Calculated properties

Calculations on CoNiSc2 (P4/mmm, tetragonal) with DFT-r2SCAN yield a bulk modulus of 109 GPa. With DFT-r2SCAN, we obtain for C6Cr21Fe2 (Fm-3m, cubic) a bulk modulus of 237 GPa. With DFT-r2SCAN, we obtain for HfK2Li2Se4 (C2/m, monoclinic) a bulk modulus of 34 GPa. With DFT-r2SCAN, we obtain for BaO4 (C2, monoclinic) a bulk modulus of 40 GPa. With DFT-r2SCAN, we obtain for MgCo3B2 (P6/mmm) a bulk modulus of 217 GPa. With DFT-r2SCAN, we obtain for Co2In3 (C2/m, monoclinic) a bulk modulus of 86 GPa. Calculations on Ag4CdGe2S7 (Cc) with DFT-r2SCAN yield a bulk modulus of 53 GPa. Calculations on EuRhIn (Pnma) with DFT-r2SCAN yield a bulk modulus of 78 GPa. Calculations on C26H40P2 (P-1, triclinic) with r2SCAN+rVV10 yield a bulk modulus of 11 GPa. With DFT-r2SCAN, we obtain for Ru2Y3Zn9 (Immm, orthorhombic) a bulk modulus of 93 GPa. With r2SCAN+U, we obtain for 12R-Cs2F6FeNa a bulk modulus of 39 GPa. Calculations on Al4MgO7 (C2/c, monoclinic) with DFT-r2SCAN yield a bulk modulus of 141 GPa. With r2SCAN+rVV10, we obtain for C17H16N2 (P-1, triclinic) a bulk modulus of 12 GPa. With DFT-r2SCAN, we obtain for Au2SiSr (Cmcm, orthorhombic) a bulk modulus of 70 GPa. With DFT-r2SCAN, we obtain for H3Tb (Fm-3m, cubic) a bulk modulus of 102 GPa. As measured, H3Tb (P-3c1) has a bulk modulus of 81 GPa (compression without pressure medium). Calculations on Al2Ga4Y3 (C2/m, monoclinic) with DFT-r2SCAN yield a bulk modulus of 78 GPa. With DFT-r2SCAN, we obtain for NaNpN2 (C2/m) a bulk modulus of 81 GPa. Calculations on BaF7P (P-1, triclinic) with DFT-r2SCAN yield a bulk modulus of 31 GPa. Calculations on La3Pt4 (R-3, rhombohedral) with DFT-r2SCAN yield a bulk modulus of 98 GPa. With DFT-r2SCAN, we obtain for B4Co3Ni (Pm, monoclinic) a bulk modulus of 313 GPa. Calculations on MoN4Sr3 (C2/c, monoclinic) with DFT-r2SCAN yield a bulk modulus of 74 GPa. Calculations on AsLa4S2Se (P2/m, monoclinic) with r2SCAN+rVV10 yield a bulk modulus of 80 GPa. Calculations on AgInS3Ti (Cmcm, orthorhombic) with DFT-r2SCAN yield a bulk modulus of 58 GPa. Calculations on CsS6Sb (P21/c, monoclinic) with r2SCAN+rVV10 yield a bulk modulus of 15 GPa. Calculations on La8As4PSe3 (R-3m) with r2SCAN+rVV10 yield a bulk modulus of 75 GPa. With DFT-r2SCAN, we obtain for Ca2Mg9Y (R-3m, rhombohedral) a bulk modulus of 36 GPa. Calculations on CMn5Si (Cmcm, orthorhombic) with DFT-r2SCAN yield a bulk modulus of 133 GPa. Calculations on BO3Sb (P21/c, monoclinic) with r2SCAN+rVV10 yield a bulk modulus of 37 GPa. With DFT-r2SCAN, we obtain for NiSiSr (P21/c, monoclinic) a bulk modulus of 53 GPa. With DFT-r2SCAN, we obtain for Cr3Mo (Fm-3m, cubic) a bulk modulus of 150 GPa. Calculations on LuAuGe (P63mc) with DFT-r2SCAN yield a bulk modulus of 107 GPa. Calculations on HfTi2Ru3 (P4/mmm) with DFT-r2SCAN yield a bulk modulus of 221 GPa.